Computed values

Task: estimate the HSE06 result for Sr₅B₄TeO₁₄ (space group P4/mnc, tetragonal).
Answer: net spin moment 0.00 μB/atom

Q: What does r²SCANh give for La₁₇TmBi₆O₃₆ (space group P1, triclinic) (remark: 4f moments left out)?
A: The net spin moment is 0.00 μB/atom.

Q: What does r2SCAN give for Ti₅In₂Sb (space group I4/mcm, tetragonal)?
A: The net spin moment is 0.00 μB/atom.

Task: estimate the r2SCAN result for NaCu₆O₈ (space group Fm-3m, cubic).
Answer: net spin moment 0.20 μB/atom

Q: What does r²SCANh give for Ti7SnNb8Sb8O48 (space group P1)?
A: The net spin moment is 0.00 μB/atom.

Task: estimate the r2SCAN result for Ce₂ZrO₆ (space group P-3m1, trigonal).
Answer: net spin moment 0.00 μB/atom

Experiment gives MnSb2O6 (P321) a saturation moment per atom of 0.5444 μB (trigonal chiral layered, powder, in a saturating field, 2.4 K, pulsed-field magnetisation).
Q: What does r²SCAN+U give for MnSb2O6 (space group P321) (remark: the magnetic order is undecided)?
A: The net spin moment is 0.19 μB/atom.

Task: estimate the r²SCAN+rVV10 result for Pb4(CO3)Cl6·H2O (space group P21/m).
Answer: net spin moment 0.00 μB/atom

Q: What does r2SCAN give for MnSi₁₅(CN₂)₈N₁₆ (space group P1, triclinic) (remark: the magnetic order is undecided)?
A: The net spin moment is 0.05 μB/atom.

Q: What does r2SCAN give for Zn₂Ge₃O₈ (space group P4₃32, cubic)?
A: The net spin moment is 0.00 μB/atom.

Task: estimate the r2SCAN result for Hf₂Ga₂Al (space group Fdd2, orthorhombic).
Answer: net spin moment 0.00 μB/atom

Task: estimate the r2SCAN result for ordered Ba₀.₅Ca₀.₅MgPF (space group P4/nmm, tetragonal).
Answer: net spin moment 0.00 μB/atom